{"formula": "hexagonal Ta₂Al₃C₄ (tantalum aluminum carbide)", "sg": "P6₃/mmc, No. 194", "case": "ε_biax = +2% in the (112̄0) plane, all other strains zero", "xc": "PBEsol", "density of states within about 0.4 eV of the Fermi energy [states/eV per atom]": 0.147, "strain-induced change in total energy [meV atom⁻¹]": 13.28, "⟨σ∥⟩ (tension positive) [GPa]": 9.381}
{"formula": "monoclinic BiAsSb₆Se₁₂", "sg": "Pm, No. 6", "case": "(001)-plane biaxial strain: -1%", "xc": "PBE+D3(BJ)", "largest Bi–ligand distance in the first coordination shell [Å]": 2.967, "ε⊥ (normal to the (001) plane) [%]": 1.079}
{"formula": "monoclinic rubidium dihydrogen phosphate", "sg": "P2₁/m, No. 11", "xc": "r2SCAN", "atomic volume [Å3/atom]": 13, "experiment": "volume = 13.58 Å³/atom (diffraction)"}
{"formula": "orthorhombic Pb₂GeSiO₈", "sg": "Cmm2, No. 35", "case": "at the lattice parameters of Sn₂GeSiO₈", "xc": "HSE03", "computed Eg^dir [eV]": 1.888}
{"formula": "orthorhombic Ru-Cu-Al compound Ru₅CuAl₆", "sg": "Cmmm, No. 65", "case": "[001] axis strained uniaxially by -3.6%", "xc": "PBEsol", "density of states within about 0.4 eV of the Fermi energy [states/eV per atom]": 0.496, "strain-induced change in total energy [meV atom⁻¹]": 13.97, "uniaxial stress (+ tensile, − compressive) [GPa]": -9.802}
{"formula": "Ge₄S₃Se", "case": "nanosheet", "xc": "LDA", "conduction band minimum below the vacuum level [eV]": 3.7}
{"formula": "WMoS₄ (tungsten molybdenum sulfide)", "case": "nanosheet", "xc": "MACE-MPA-0 (machine-learned potential)", "remark": "without LO-TO splitting", "highest Γ-point phonon frequency [cm^-1]": 443}
{"formula": "tetragonal CrReO₆ (chromium rhenium oxide)", "sg": "P4/mmm, No. 123", "case": "under an applied pressure of 5 GPa", "xc": "r2SCAN", "D(EF) [states/eV per atom]": 0.280}
{"formula": "orthorhombic SnGeO₄", "sg": "Pnc2, No. 30", "xc": "vdW-DF-cx", "effective mass of electrons [mₑ]": 0.19}
{"formula": "cubic mercuric fluoride", "xc": "r2SCAN", "atomic volume [Å3/atom]": 14, "experiment": "volume = 14.17 Å³/atom (diffraction)"}
{"formula": "cubic W₄Mn₂B (tungsten manganese boride)", "sg": "Fd3̄m, No. 227", "xc": "PBE", "maximum site-projected spin moment [μ_B]": 1.450}
{"formula": "defect chalcopyrite cadmium thiogallate", "xc": "HSE06@PBE", "computed Eg^dir [eV]": 3.174, "experiment": "smallest direct gap = 3.25 eV (thiogallate, 300 K, forbidden transition, optical)"}
{"formula": "NiAs-type iron telluride", "case": "[0001] axis strained uniaxially by +0.5%", "xc": "PBEsol", "density of states within about 0.2 eV of the Fermi energy [states/eV per atom]": 0.844, "mean carrier speed at the Fermi energy [10⁵ m/s]": 3.464, "spin polarisation of the electronic states near the Fermi level [%]": -9.46, "maximum site-projected spin moment [μ_B]": 1.501, "strain-induced change in total energy [meV atom⁻¹]": 0.261, "uniaxial stress (+ tensile, − compressive) [GPa]": 0.896, "experiment": "unstrained FeTe (P4/nmm): ordered moment = 2 μB (for Fe)"}
{"formula": "monoclinic HfZrTa₂Se₈ (hafnium zirconium tantalum selenide)", "sg": "P2/m, No. 10", "case": "(001)-plane biaxial strain: +3%", "xc": "r²SCAN+D3(BJ)", "density of states within about 0.4 eV of the Fermi energy [states/eV per atom]": 0.458, "strain-induced change in total energy [meV atom⁻¹]": 19.63, "⟨σ∥⟩ (tension positive) [GPa]": 4.235}
{"formula": "trigonal TaMoCN", "sg": "P3m1, No. 156", "xc": "PBE", "density of states within about 0.2 eV of the Fermi energy [states/eV per atom]": 0.280, "mean carrier speed at the Fermi energy [10⁵ m/s]": 3.563}
{"formula": "Li3Al2Bi2", "sg": "C2/m", "xc": "SevenNet-0 (machine-learned potential)", "G_VRH [GPa]": 5.45, "VRH Young's modulus [GPa]": 14.66}
{"formula": "rutile-type zirconia", "sg": "P4₂/mnm, No. 136", "case": "(001)-plane biaxial strain: +0.5%", "xc": "HSE06@PBE", "computed Eg^dir [eV]": 5.616, "experiment": "unstrained ZrO2 (monoclinic, P21/c): smallest direct gap = 5.3 eV (electron energy loss spectroscopy)"}
{"formula": "Ta₂Nb₂TeSe₇", "case": "nanosheet", "xc": "PBE", "density of states within about 0.2 eV of the Fermi energy [states/eV per atom]": 0.639}
{"formula": "hexagonal ScCo₃B₂ (scandium cobalt boride)", "sg": "P6/mmm, No. 191", "case": "(112̄0)-plane biaxial strain: -0.75%", "xc": "PBE", "density of states within about 0.2 eV of the Fermi energy [states/eV per atom]": 0.540, "strain-induced change in total energy [meV atom⁻¹]": 1.609, "⟨σ∥⟩ (tension positive) [GPa]": -3.424}
{"formula": "Ti4S2Se3Te3", "sg": "P3m1", "xc": "PBE+D3(BJ)", "lowest ω_opt(Γ) (< 0 if imaginary) [cm^-1]": 12.31}
{"formula": "monoclinic SnGeTe₂", "sg": "Cm, No. 8", "xc": "PBEsol", "formation enthalpy [eV atom⁻¹]": -0.2}
{"formula": "rhombohedral sodium indate", "sg": "R3̄m, No. 166", "case": "[112̄0] axis strained uniaxially by +2%", "xc": "MACE-MPA-0 (machine-learned potential)", "strain-induced change in total energy [meV atom⁻¹]": 2.545, "uniaxial stress (+ tensile, − compressive) [GPa]": 3.099}
{"formula": "cubic sodium bromide", "sg": "Fm3̄m, No. 225", "case": "at the lattice parameters of NaCl", "xc": "MS2", "reciprocal of the direction-averaged inverse hole effective mass [mₑ]": 0.882}
{"formula": "rhombohedral Mg₃Zn₂O₅ (magnesium zinc oxide)", "sg": "R3̄m, No. 166", "case": "shear strain of +3.38% between the [11̄00] and [112̄0] directions", "xc": "PBEsol", "strain-induced change in total energy [meV atom⁻¹]": 3.542, "shearing stress (τ) [GPa]": 3.561}